Simulation summary

At the OFR2 level, zincblende CdSe (uniaxial strain ∥ [111]: +0.75%) shows a volume per atom of 28 Å³ per atom. When unstrained CdSe (P63mc) is measured, the volume is 28.05 Å³/atom (diffraction).

At the PBEsol level, Zn3Pt2Ce [No. 191] (-2% biaxial strain parallel to (0001)) shows a unit cell dimension a of 5.158 Å, a unit-cell parameter c of 4.363 Å, a volumetric mass density of 12.00 g/cm^3, an average nearest-neighbor distance of 2.666 Å, a smallest first-neighbour distance of zinc of 2.579 Å and a maximum distance from Zn to its first-shell neighbors of 2.641 Å.

According to SG4, Sr4PSbICl [No. 1] has a hole conductivity effective mass (directional harmonic mean) of 0.508 m_e.

At the r2SCAN0 level, Sc2Se2Te [No. 71] shows a calculated Eg^dir of 3.029 eV.

According to r²SCAN, Sr6CSCl6 [No. 123] has a volumetric mass density of 3.165 g/cm^3, an average nearest-neighbor distance of 2.848 Å, a unit cell dimension a of 5.880 Å, a unit-cell parameter c of 11.87 Å and a mean distance between the sulfur site and the 6 closest atoms of 3.070 Å.

According to SOGGA, Sn7Ge7Si2 [No. 156] (ε_biax = -3% in the (10-10) plane, all other strains zero) has a calculated energy gap of 0.0 eV.

According to LDA, Al3Ni [No. 47] (ε_biax = +1.6% in the (001) plane, all other strains zero) has a density of states within about 0.2 eV of the Fermi energy of 0.394 states/eV per atom, an average Fermi velocity of 7.818 10⁵ m/s, a strain energy of 5.866 meV per atom and a ⟨σ∥⟩ (tension positive) of 4.152 GPa.

At the PET-OMat-S+D3(BJ) (machine-learned potential) level, Al3GaInSb5 [No. 8] (+1.6% biaxial strain parallel to (001)) shows a strain energy of 3.534 meV per atom and a ⟨σ∥⟩ (tension positive) of 1.162 GPa.

According to PBEsol, Fe2S3N [C2/m] (C2/m order with 0% unlike pairs) has a volume per atom of 12 Å³ per atom.

At the rVV10 level, C6H18Cr2N12 [R-3] (-1.6% uniaxial strain along [1-100]) shows a magnetization M of 0.2 μB per atom.

According to r²SCAN, Ag2Te2Se [No. 12] (-1.5% biaxial strain parallel to (001)) has a calculated energy gap of 0.0 eV.

At the r²SCAN level, Sr2SnSb2 [Cmc21] (remark: without LO-TO splitting) shows a highest-frequency Γ mode without LO–TO splitting of 160 1/cm.

According to SOGGA, Mn3MoSe4 [No. 215] (remark: doubtful) has a volume per atom of 20 Å³ per atom.

According to PBEsol, Rh2Mo [No. 139] has a bulk modulus K of 282 GPa.

At the DD-RSH-CAM level, C13H11Br2N2Sb [No. 8] (pressure: 2 GPa) shows a calculated energy gap of 4.0 eV.

At the HSE06 level, PtNi [No. 10] (uniaxial strain ∥ [001]: +2%) shows a calculated energy gap of 0.0 eV. In the lab, unstrained Pt0.5Ni0.5 (alloy, disordered fcc, Fm-3m) shows a band gap of 0 eV (a metal, no gap).